First-principles data

Compound, Space group, Case, Method, Remark, Result, expt.
ordered Mg0.5Zn0.5O, "C2/m, No. 12", uniaxial strain ∥ [010]: +2%, r2SCAN meta-GGA, -, E_strained − E_unstrained 3.023 meV/atom; longitudinal stress in uniaxial tension (+) or compression (−) 5.010 GPa, -
Pb3HfTi2O9, "P-3m1, No. 164", -, HSE06 hybrid DFT, -, theoretical min. direct gap 3.514 eV, -
RbOH, Cmcm, +4.5% shear strain between [010] and [001], GGA-PBE, doubtful, mh* (harmonic average over directions) 2.073 mₑ, -
ordered Cd0.25Zn0.75Se, "P3m1, No. 156", -, GGA-PBE, -, bulk modulus B0 53 GPa, -
ordered InGa0.5Al0.5S3, "P-6m2, No. 187", -, PBEsol+D3(BJ), doubtful: it includes the strain energy of another functional's geometry, formation energy from the elements -0.76 eV atom⁻¹, -
PtNiAl2, "Pmn21, No. 31", uniaxial strain ∥ [010]: -3%, PET-MAD-S 1.6 (machine-learned potential), -, V/N 13.5 A^3/atom, -
Ga3N2Sb, P3m1, -, TPSS, -, theoretical energy band gap 0.00 eV, -
Pb3Zn2SeTe4, "C2/m, No. 12", uniaxial strain ∥ [100]: +0.8%, PET-MAD-S 1.6 (machine-learned potential), -, E_strained − E_unstrained 0.100 meV/atom; longitudinal stress in uniaxial tension (+) or compression (−) 0.123 GPa, -
NiSi, "Pmmn, No. 59", at 8 GPa, PET-OMAD-S (machine-learned potential), -, V/N 10.9 A^3/atom, NiSi (Pnma) at ambient pressure: volume 12.09 Å³/atom (diffraction)
V4CN3, "P3m1, No. 156", -, r2SCAN meta-GGA, -, V/N 10.8 A^3/atom, -
Sn4ZnTe5, "I4/mmm, No. 139", -, GGA-PBEsol, -, V/N 29.5 A^3/atom, -
zinc-blende InP, -, +2.4% equibiaxial strain in (110), Vashishta (force field), -, V/N 26.0 A^3/atom, unstrained InP (F-43m): volume 25.27 Å³/atom (diffraction)
KLaSn2O6, P4/mmm, -, PBEsol+U, doubtful, mh* (harmonic average over directions) 1.996 mₑ, -
CaZnO2, "R-3m, No. 166", -, GGA-PBEsol, -, formation energy from the elements -2.18 eV atom⁻¹, -
ZnTiCl6, R-3, -, PET-MAD-S 1.6 (machine-learned potential), -, bulk modulus B0 33 GPa, -
Ba2LaNbO6, "C2/m, No. 12", -3% equibiaxial strain in (100), PET-OMAD-S+D3(BJ) (machine-learned potential), -, E_strained − E_unstrained 21.78 meV/atom; avg. in-plane stress (+ = tension) -7.538 GPa, -
cubic double perovskite Cs2NaBiI6, -, "+1.5% (111) biaxial strain, out-of-plane dimension fixed", r2SCAN meta-GGA, doubtful, electron band mass 0.36 mₑ, -
Al3BN4, P-43m, -, DFT-LDA, without LO-TO splitting, ω_max(Γ) 774 1/cm, -
Hf4WC5, R-3m, -0.5% biaxial strain in the (0001) plane, GGA-PBE, -, mean density of states in a window of roughly ±0.2 eV centred on EF 0.188 states/eV per atom, -
SiPb, P63/mmc, -, GGA-PBEsol, -, mean density of states in a window of roughly ±0.2 eV centred on EF 0.583 states/eV per atom, -
ThB6, "Pm-3m, No. 221", -0.8% equibiaxial strain in (001), r2SCAN meta-GGA, -, mean density of states in a window of roughly ±0.2 eV centred on EF 0.212 states/eV per atom; E_strained − E_unstrained 2.250 meV/atom; avg. in-plane stress (+ = tension) -4.676 GPa, -
half-Heusler TiCoSb, F-43m, -, r2SCAN meta-GGA, -, lattice parameter along the a axis 5.853 angstrom; D_calc 7.572 g/cc; average nearest-neighbour interatomic distance 2.534 angstrom; shortest Ti–neighbor distance in the first coordination shell 2.534 angstrom; largest Ti–ligand distance in the first coordination shell 2.534 angstrom, "a = 5.883 Å (C1b half-Heusler, X-ray powder diffraction)"
ZrCuSiAs, "P4/nmm, No. 129", -2% equibiaxial strain in (001), PET-OMAD-S (machine-learned potential), -, V/N 15.4 A^3/atom, -
ordered CuAl0.5Ga0.5S2, "I-4, No. 82", -1% equibiaxial strain in (001), GGA-PBE, doubtful, "relative permittivity εr (electronic contribution, averaged over directions) 7.607; n∞ (orientational average) 2.758", -
ordered GaP0.5As0.5, "P3m1, No. 156", -, MACE-MPA-0 (machine-learned potential), without LO-TO splitting, ω_max(Γ) 325 1/cm, -
La2NiZnSb4, P-4m2, at 2 GPa, GGA-PBEsol, -, V/N 23.4 A^3/atom, -
RuRh, "C2/m, No. 12", +0.8% equibiaxial strain in (100), GGA-PBE, -, V/N 14.1 A^3/atom, -
Co2VSi, Fm-3m, -, GGA-PBEsol, -, mean density of states in a window of roughly ±0.2 eV centred on EF 0.991 states/eV per atom; avg. Fermi velocity vF 1.887 10⁵ m/s; spin polarisation of the electronic states near the Fermi level 32.79 %; largest on-site spin moment 1.008 μ_B, -
ordered WSe0.25S1.75, "Cm, No. 8", -, PBE0@PBE, -, theoretical energy band gap 2.11 eV, -
YScGa2N4, "R-3m, No. 166", -, PET-OMAD-S+D3(BJ) (machine-learned potential), -, formation energy from the elements -1.13 eV atom⁻¹, -
HfTiC, "R3m, No. 160", +1% equibiaxial strain in (10-10), GGA-PBEsol, -, theoretical energy band gap 0.00 eV, -
Li2ClF, "P4/mmm, No. 123", -, DFT-LDA, -, polycrystalline shear modulus in the Voigt-Reuss-Hill approximation 35.63 GPa; modulus of elasticity (Hill average) 87.03 GPa; single-crystal elastic constant C11 106.5 GPa; single-crystal elastic constant C12 23.05 GPa; single-crystal elastic constant C13 24.51 GPa, -